DFT results

We ran DFT (r2SCAN) on a (110)-oriented Li6MgO4 surface (Fd-3m) and found that its surface energy is 0.88 J/m2.

When Cu2Si2O5 (C2) is calculated with r²SCAN+U+rVV10, the volume is 13.9 Å³/atom.

We ran HSEsol on Pb2Lu17Ta5O42 (P1) and found that its volume is 12.6 Å³/atom.

We ran r²SCAN+rVV10 on In3TeSe2 (P63cm) and found that its density is 5.52 g/cm³, its energy above competing phases is 15 meV/atom and its cohesive energy is 3.21 eV/atom.

We ran DFT (r2SCAN) on Sc6Ni13Pt3Si7 (R3m) (remark: the magnetic order is undecided) and found that its largest atomic moment is 0.04 μB, its magnetisation is 0.03 T and its size of the spin polarisation at Fermi level is 2 %.

When KCu2ScAl2Si2O12 (P-1) is calculated with r²SCAN+U, the magnetic moment is 0.00 μB/atom.

We ran r²SCAN+U+rVV10 on copper dioxide (P21/c) and found that its shear modulus is 54 GPa and its Young's modulus is 142 GPa.

When MgZnO2 (Pmc21) is calculated with DFT (r2SCAN), the density is 4.28 g/cm³, the energy above competing phases is 51 meV/atom and the cohesive energy is 4.47 eV/atom.

We ran DFT (r2SCAN) on Rb3As2Cl9 (P63/mmc) and found that its calculated least direct gap is 3.31 eV.

When MnSe (P63mc) is measured, the volume is 24.70 Å³/atom (diffraction). When NiAs-type manganese monoselenide is calculated with DFT (r2SCAN), the volume is 19.8 Å³/atom.

We ran r²SCAN+rVV10 on Ce4Si3 (I-43d) and found that its density is 5.78 g/cm³, its energy above competing phases is 16 meV/atom, its cohesive energy is 5.20 eV/atom and its states at Fermi level is 0.84 per eV per atom.

We ran DFT (r2SCAN) on Al14O20(O2) (C2/m) (no spin) and found that its density is 3.31 g/cm³ and its cohesive energy is 6.27 eV/atom.

We ran hybrid DFT (HSE06) on CrBO3 (R-3c) and found that its formation energy is -2.45 eV/atom.

When CaHgSn2P2 (P-3m1) is calculated with DFT (r2SCAN), the magnetic moment is 0.00 μB/atom.

We ran DFT-PBEsol on MgPt4In (I4/mmm) and found that its shear modulus is 63 GPa and its Young's modulus is 171 GPa.

We ran DFT (r2SCAN) on LaY6MoSi8O28 (P1) and found that its density is 4.21 g/cm³, its energy above competing phases is 39 meV/atom and its cohesive energy is 6.78 eV/atom.

We ran DFT (r2SCAN) on Lu8Si4O19(O2) (P1) and found that its electronic permittivity by r2SCAN is 3.36.

We ran DD-r²SCANH with spin-orbit coupling on BiAl3Te6 (P-31m) and found that its excess of the least direct gap over the band gap by DD-r2SCANH is 0.00 eV.

When MgZrRh2 (Fm-3m) is calculated with DFT (r2SCAN), the magnetic moment is 0.00 μB/atom.

We ran DFT (r2SCAN) on scandium oxysulphide (P21/m) and found that its density is 3.49 g/cm³, its energy above competing phases is 54 meV/atom and its cohesive energy is 6.62 eV/atom.

When Ag7Nb8O24 (R3) is calculated with DFT (r2SCAN), the density is 6.47 g/cm³, the energy above competing phases is 22 meV/atom, the cohesive energy is 5.70 eV/atom and the states at Fermi level is 0.31 per eV per atom.

When CuNbSe2 (P63mc) is calculated with hybrid DFT (HSE06), the calculated band gap is 0.63 eV.

We ran DFT (r2SCAN) on Y2Zn3N4 (P21/m) and found that its bulk modulus is 150 GPa.

We ran r²SCAN+rVV10 on a (213)-oriented Sm5Ag2Sb surface (I4/mcm) and found that its surface energy is 1.19 J/m2.

When Sr2FeTiO6 (P4/mmm) is calculated with r²SCAN+U, the shear modulus is 112 GPa and the Young's modulus is 278 GPa.

When 2H-barium nickel trioxide (P63/mmc) (element: Ni) is calculated with PBEsol+U+V (U and V by linear response), the largest moment of an atom by PBEsol+U+V is 0.00 μB.

We ran HSE06+D3 on GaSn3I3Br2Cl4 (P-3) and found that its volume is 34.6 Å³/atom.

We ran DFT (r2SCAN) on MgRuSi (P4/nmm) and found that its density is 5.10 g/cm³, its energy above competing phases is 11 meV/atom, its cohesive energy is 4.73 eV/atom and its states at Fermi level is 0.39 per eV per atom.

We ran DFT (r2SCAN) on Fe2Ni7 (P-31m) (remark: 62% if the elements aren't told apart) and found that its share of the equilibrium shape on its main form of face is 41 %.

When Mo6Os (C2/m) is calculated with DFT (r2SCAN), the density is 11.77 g/cm³, the energy above competing phases is 72 meV/atom, the cohesive energy is 5.92 eV/atom and the states at Fermi level is 0.61 per eV per atom.

We ran RPBE on CoRu (Pmma) (remark: on (100)) and found that its double layer's capacitance in RPBE is 17.4 μF/cm² and its potential of zero charge in RPBE is 0.05 V.

When Gd2WO6 (P212121) is calculated with DFT (r2SCAN), the volume is 13.4 Å³/atom.